{"compound": "Cu2GeS3", "space_group": "Cmc21", "method": "HSE06", "computed band gap [eV]": 0.5, "measured": "Cu2GeS3 (Cc): band gap 1.59 eV (exciton photoluminescence)"}
{"compound": "PbHSeBr", "space_group": "C2/m", "method": "HSE06", "computed band gap [eV]": 2.3}
{"compound": "LaMoN3", "space_group": "R3c", "method": "HSE06", "computed band gap [eV]": 2.0}
{"compound": "Ho2Mo2C3", "space_group": "C2/m", "method": "r²SCAN", "remark": "4f levels left out", "computed band gap [eV]": 0.0}
{"compound": "Sr2PdTiO6", "space_group": "P63/mmc", "method": "HSE06", "computed band gap [eV]": 3.4}
{"compound": "ordered CaSn0.5Ge0.5Te2", "space_group": "Cm", "method": "r²SCAN", "computed band gap [eV]": 0.9}
{"compound": "Pb5Re2O12", "space_group": "P-1", "method": "r2SCAN+rVV10", "computed band gap [eV]": 2.6}
{"compound": "HfS2", "space_group": "P42/mnm", "method": "r2SCAN+rVV10", "computed band gap [eV]": 0.6, "measured": "HfS2 (C6): band gap 1.96 eV (indirect)"}
{"compound": "Y3PS3", "space_group": "I4132", "method": "r²SCAN", "computed band gap [eV]": 1.1}
{"compound": "TiNb2", "space_group": "Fmmm", "method": "r²SCAN", "computed band gap [eV]": 0.0}
{"compound": "K2Na(IO3)3", "space_group": "P3c1", "method": "r²SCAN", "computed band gap [eV]": 3.3}
{"compound": "RbCl", "space_group": "Pm-3m", "method": "HSE06", "computed band gap [eV]": 6.5, "measured": "RbCl (NaCl structure, Fm-3m): band gap 8.35 eV"}
{"compound": "β-Mg3As2", "method": "HSE06", "computed band gap [eV]": 1.5, "measured": "Mg3As2 (cubic, Ia-3): band gap 2.6 eV"}
{"compound": "RePTe", "space_group": "Pmn21", "method": "r2SCAN+rVV10", "computed band gap [eV]": 0.2}
{"compound": "GeBr2", "space_group": "Pmn21", "method": "HSE06", "computed band gap [eV]": 2.3}
{"compound": "Zn2BeTe3", "space_group": "Cc", "method": "HSE06", "computed band gap [eV]": 2.8}
{"compound": "CaPtH5", "space_group": "Immm", "method": "r²SCAN", "computed band gap [eV]": 0.0}
{"compound": "InBF4", "space_group": "Pnma", "method": "HSE06", "computed band gap [eV]": 5.4}
{"compound": "AcBiTe", "space_group": "P21/m", "method": "r2SCAN+rVV10", "computed band gap [eV]": 0.0}
{"compound": "Li7BiO6", "space_group": "R3m", "method": "r²SCAN", "computed band gap [eV]": 2.1}
{"compound": "SnS", "space_group": "P4/nmm", "method": "HSE06", "computed band gap [eV]": 1.1, "measured": "SnS (orthorhombic, Pnma): band gap 1.09 eV (300 K)"}
{"compound": "Li3VS4", "space_group": "P-43m", "method": "HSE06", "computed band gap [eV]": 3.0}
{"compound": "PtZnGe", "space_group": "R-3m", "method": "PBEsol", "computed band gap [eV]": 0.0}
{"compound": "ScAl3(BO3)4", "space_group": "R32", "method": "DD-r2SCANH", "computed band gap [eV]": 7.7}
{"compound": "BiP3O9", "space_group": "P21/c", "method": "r²SCAN", "computed band gap [eV]": 5.3}
{"compound": "RbSO3Br", "space_group": "P-3m1", "method": "HSE06", "computed band gap [eV]": 5.4}
{"compound": "Cs2WO4", "space_group": "Pnma", "method": "HSE06", "computed band gap [eV]": 6.6}
{"compound": "NaSb(PO4)2", "space_group": "C2/m", "method": "HSE06", "computed band gap [eV]": 4.5}
{"compound": "Hg3PoF6", "space_group": "P1", "method": "rev-vdW-DF2", "computed band gap [eV]": 2.2}
{"compound": "RbCaI3", "space_group": "Pnma", "method": "HSE06", "computed band gap [eV]": 4.6}
{"compound": "V3RhH", "space_group": "P42/mmc", "method": "LDA", "computed band gap [eV]": 0.0}
{"compound": "Li2CaPb", "space_group": "Fm-3m", "method": "HSE06", "computed band gap [eV]": 0.0}